DFT results

Ca6Si2O (space group #14), O self-interstitial (O_i) by the study of a defect (r2SCAN, against HSE06's band edges) => defect's formation energy in mid-gap, under the growth that favours it -0.48 eV, interstitial's formation energy in mid-gap, from its element -7.05 eV
BaPb3Te4 (space group Cmmm) by r2SCAN+rVV10 => bulk modulus 41 GPa
ordered LiTa0.25Nb0.75O3 (space group #146), Ru on the Nb site (Ru_Nb) by the study of a defect (r2SCAN, along one configuration coordinate) => width of the defect's emission band at half its height, at 300 K 0.62 eV, defect's Huang-Rhys factor 9.0
CuZn2AlTe4 (space group I-42m) by HSEsol => computed least direct gap 2.21 eV, computed band gap with spin-orbit coupling 1.96 eV, density 5.55 g/cm³, energy above competing phases 0 meV/atom
double perovskite Ca2MgIrO6 by DFT (r2SCAN) => volume 11.5 Å³/atom
BaNi2Si (space group #59) by DFT (r2SCAN) => shear modulus 25 GPa, Young's modulus 66 GPa
KOs2O6 (space group #2) by r2SCAN+rVV10 => net magnetic moment 0.00 μB/atom
Ga2TeS2 (space group #9) by r2SCAN+rVV10 => formation energy -0.63 eV/atom
SrY2O4 (space group Pnma) by hybrid DFT (HSE06) => computed band gap 5.31 eV; vs experiment: band gap 6.1 eV (vacuum-ultraviolet reflectance)
ZrO2 (space group #29) by DFT (r2SCAN) => volume 11.4 Å³/atom; vs experiment: volume 11.28 Å³/atom (diffraction)
Nb4V2Si5 (space group #72), (110) face by DFT (r2SCAN) => surface energy 2.03 J/m2
Bi16MnTi15O56 (space group #2) by DFT (r2SCAN) => volume 12.7 Å³/atom
Nb3B2 (space group #127) by DFT (r2SCAN) => bulk modulus 245 GPa
Zr3Al3C5 (space group #194), C self-interstitial (C_i) by DFT (r2SCAN) => binding energy of one added C atom -3.56 eV, volume that one added C atom takes up 11.8 Å³, change of the cell's net moment with one C atom added 0.00 μB
Na4HgSe3 (space group #9) by r2SCAN+rVV10 => formation energy -0.97 eV/atom
Ga16RhSn7O32 (space group Cm), (100) surface by DFT (r2SCAN) => surface energy 0.95 J/m2
BaSrZnS3 (space group Pnma) by hybrid DFT (HSE06) => volume 25.4 Å³/atom
Mg3CdTe4 (space group P-43m) by r2SCANh => volume 34.0 Å³/atom
Sc2Rh3Zn (space group #164) by DFT (r2SCAN) => surface energy of the lowest termination of the easiest face 1.85 J/m², work function of the lowest termination of the easiest face 4.11 eV
wurtzite MgSe (space group #186) by hybrid DFT (HSE06) => volume 26.4 Å³/atom
La6CoPd2 (space group #14), (011) face by PET-MAD, on structures that it relaxed and DFT didn't (remark: on (011), next to La and Pd) => energy of H2's fragments side by side by a learned potential, which relaxed the structures -1.33 eV
Ba3Ag4Cd4 (space group #71) by DFT (r2SCAN) => computed band gap 0.00 eV
InTe2 (space group P-3m1) by r2SCAN+rVV10 => barrier to sliding 3.88 meV/Å², barrier to sliding, at the harder gap if there are two 3.88 meV/Å²
V3SiC2 (space group #194) by DFT (r2SCAN) => surface energy of the lowest termination of the easiest face 1.72 J/m², work function of the lowest termination of the easiest face 4.17 eV